| Crystal | Space group | Case | measured | Method | Remark | Volume [Å³ per atom] |
|---|---|---|---|---|---|---|
| orthorhombic Sn2H6Cl5SeTa | Cmc21 | - | - | r²SCAN+D3(BJ) | - | 21.8 |
| VNi | Amm2 | - | - | r²SCAN+rVV10 | - | 11.6 |
| cubic Ni2Nb | Fd-3m | (001) plane strained biaxially by +1.6% | - | PBEsol | - | 12.7 |
| orthorhombic AgCa2SbS4 | Imma | ordering with Imma symmetry, 62% of pairs unlike | - | PBEsol | - | 21.3 |
| rhombohedral TlKI2 | R-3m | - | - | PBEsol | - | 42.2 |
| tetragonal Pb2AgLaMg | I-4m2 | - | - | PBEsol | - | 26.3 |
| tetragonal Au3NiTi4 | P4/mmm | - | - | r2SCAN | - | 15.9 |
| monoclinic C2H9N11O8 | C2/c | 1 GPa | C2H9N11O8 (C2/c) at ambient pressure: volume = 9.33 Å³/atom (200 K, diffraction) | r²SCAN+D3(BJ) | - | 8.6 |
| trigonal Mn2Au7 | P-31m | - | - | r2SCAN | not the ground state | 17.3 |
| tetragonal Al4PbBaS8 | P422 | (100) plane strained biaxially by +1.5% | - | MACE-MPA-0 (machine-learned potential) | - | 25.4 |
| orthorhombic ZnMgTe2 | Pmn21 | +2% axial strain in the [100] direction | - | PET-MAD-S 1.6+D3(BJ) (machine-learned potential) | - | 30.6 |
| rhombohedral IrLa2Ba | R-3m | (0001) plane strained biaxially by +0.5% | - | PBEsol | - | 38.7 |
| hexagonal AuZnSb | P63mc | (0001) plane strained biaxially by -1.5% | - | PET-OMat-S (machine-learned potential) | - | 21.9 |
| rhombohedral ZnAg2IrSc4 | R-3m | - | - | PET-OMAD-S (machine-learned potential) | - | 18.1 |
| rhombohedral Sb2S2Se | R-3m | - | - | HSE06+D3(BJ) | - | 23.7 |
| MnNb4 | C2/m | - | - | r2SCAN | - | 16.5 |